At the PET-OMAD-S (machine-learned potential) level, InGaAl2N4 (P3m1) shows a formation energy of -0.8 eV per atom.
At the PBEsol level, Sc3In2N5 (I4/mmm) (-3% biaxial strain in the (001) plane) shows an energy relative to the unstrained cell of 29.05 meV/atom and a mean in-plane stress, positive in tension of -14.01 GPa.
According to PBE, SnGeO4 (I-4m2) (+2.4% uniaxial strain along [001]) has an energy relative to the unstrained cell of 2.858 meV/atom and a uniaxial stress, positive in tension of 3.146 GPa.
At the GW (G0W0@PBE) level, SnSi2C3 (P3m1) shows a calculated band gap of 1.4 eV.
At the r2SCAN level, rock-salt HfN (Fm-3m) shows a bulk modulus of 292 GPa. Experimentally, it has a bulk modulus of 306 GPa (rock salt, from single-crystal elastic constants).
At the HSE06@PBE level, Ruddlesden-Popper strontium orthostannate (I4/mmm) (+0.75% biaxial strain in the (001) plane) shows a calculated band gap of 4.1 eV. As measured, unstrained Sr2SnO4 (Cmce) has an optical gap of 4.6 eV (roughly, at an unstated temperature, by optical absorption).
According to PBE+D3(BJ), Al2PAs (R3m) (+3% uniaxial strain along [0001]) has a hole mass (harmonic mean over directions) of 0.268 m_e.
At the HSE06@PBE level, Mg6CdZnO8 (P4/mmm) (+0.75% biaxial strain in the (001) plane) shows a calculated band gap of 2.9 eV.
At the PBE level, L12 Fe3Pd (Pm-3m) (spins alternating (111) planes) shows a density of states within about 0.4 eV of the Fermi level of 1.611 states/eV per atom, a largest spin moment on one atom of 2.426 μB and an energy relative to the ferromagnetic start of 187.2 meV per Fe atom.
At the PBE level, Ga2CO (P3m1) (remark: without LO-TO splitting) shows a highest zone-center phonon of 637 cm⁻¹.
According to GFN1-xTB (tight binding), GeSi5C6 (P3m1) has a hole mass (harmonic mean over directions) of 1.048 m_e.
According to HSE06, a nanosheet of antimony trisulfide (Sb2S3) has an electron affinity of 5.1 eV.